First-principles data

| crystal | space group | case | theory | remark | result | expt. |
|---|---|---|---|---|---|---|
| La3Zn2Ge | Cmmm | - | PBEsol | - | lowest optical phonon at the zone centre (negative if imaginary) 26.57 cm⁻¹; electron-phonon coupling constant λ 0.952; electrons' mean free path at 300 K 2.069 nm | - |
| SrMg2PtCd | I4mm | on the lattice of SrMg2PtIn | HSE06 | - | computed band gap 0.0 eV | - |
| ordered SnS0.25Se0.25Te0.5 | Pmm2 | in the Pb4SSeTe2 lattice | vdW-DF-C09 | - | computed band gap 0.0 eV | - |
| Ta2V2CN | P3m1 | - | HSE06 | - | volume 12 Å³/atom | - |
| ordered K0.5Li0.5SnBr3 | R3 | - | r²SCAN+D3(BJ)-ATM | - | mean electron mass 0.68 m_e | - |
| HfNi2Si2 | I4/mmm | - | HSE06 | - | volume 13 Å³/atom | - |
| ordered Al0.75Ga0.25As0.5Sb0.5 | C2 | - | MACE-MPA-0 (machine-learned potential) | - | shear modulus (Hill average) 29.03 GPa; Young's modulus (Hill average) 74.75 GPa; highest zone-centre vibration of the computed cell 313.2 cm⁻¹; energy of mixing from Al2AsSb and Ga2AsSb in the I-42d structure -1.707 meV/atom; Poisson's ratio (Hill average) 0.287; Vickers hardness (empirical estimate) 4.384 GPa | - |
| Zr3NiAgCuAl3 | P-6 | - | EAM (force field) | - | lowest optical phonon at the zone centre (negative if imaginary) 83.21 cm⁻¹ | - |
| Sr2CuO3 | Immm | uniaxial [001] strain of +2% | HSE06 | - | computed band gap 0.0 eV | unstrained Sr2CuO3 (single-chain cuprate, Immm): band gap 1.5 eV |
| Ga2Al4N5P | P3m1 | under biaxial strain of +1.5% in the (11-20) plane | optB88-vdW | - | computed band gap 0.0 eV | - |
| Ta4Ti3 | P6/mmm | - | PBEsol | - | bulk modulus 160 GPa | - |
| Ga5Al2As4Sb3 | R3m | - | r²SCAN+D4 | - | energy of formation -0.3 eV/atom | - |
| LiLa2NbO6 | P21/c | -1% biaxial strain in the (001) plane | PBEsol | - | lowest optical phonon at the zone centre (negative if imaginary) 73.00 cm⁻¹; mean electronic relative permittivity 5.055; long-wavelength refractive index (mean over directions) 2.248 | - |
| As2S2Se | R-3m | - | HSE06+D3 | - | computed smallest direct gap 1.456 eV | - |
| Li2HF | C2/m | - | PBEsol | - | mean electronic relative permittivity 2.790; long-wavelength refractive index (mean over directions) 1.670 | - |
| zinc blende CdTe | F-43m | uniaxial [110] strain of +0.8% | PBEsol+D3 | without LO-TO splitting | top optical phonon 158 cm-1 | unstrained CdTe (F-43m): highest zone-centre phonon 141 cm⁻¹ (Raman scattering) |
| ScBiSbInO6 | R3 | - | PBEsol | - | lowest optical phonon at the zone centre (negative if imaginary) 82.44 cm⁻¹; mean electronic relative permittivity 5.599; long-wavelength refractive index (mean over directions) 2.366; birefringence (extraordinary less ordinary index) -0.112 | - |
| Mg2ThS4 | Cmmm | - | r2SCAN | without LO-TO splitting | top optical phonon 312 cm-1 | - |
| Fe3PtB2 | Fmm2 | - | LDA | - | density of states within about 0.2 eV of the Fermi level 0.710 states/eV per atom; spin polarisation near the Fermi level -24.61 %; largest spin moment on one atom 2.049 μB | - |
| CaY2AlO | P4/mmm | - | LDA | - | density of states within about 0.2 eV of the Fermi level 0.390 states/eV per atom | - |
| rhombohedral Sb | R-3m | +1.5% biaxial strain in the (10-10) plane | HSE06 | - | lowest optical phonon at the zone centre (negative if imaginary) 125.8 cm⁻¹ | - |
| TlGeSbBr6 | P312 | - | revTPSS | - | computed band gap 2.1 eV | - |
| Cs2NbO3F | I4mm | - | r2SCAN | doubtful | mean electron mass 0.48 m_e | - |
| CsBiIn2Br6 | R3 | - | WC | - | hole mass (harmonic mean over directions) 0.909 m_e; elastic constant C11 15.19 GPa; elastic constant C12 15.01 GPa; elastic constant C13 11.81 GPa; elastic constant C33 14.55 GPa | - |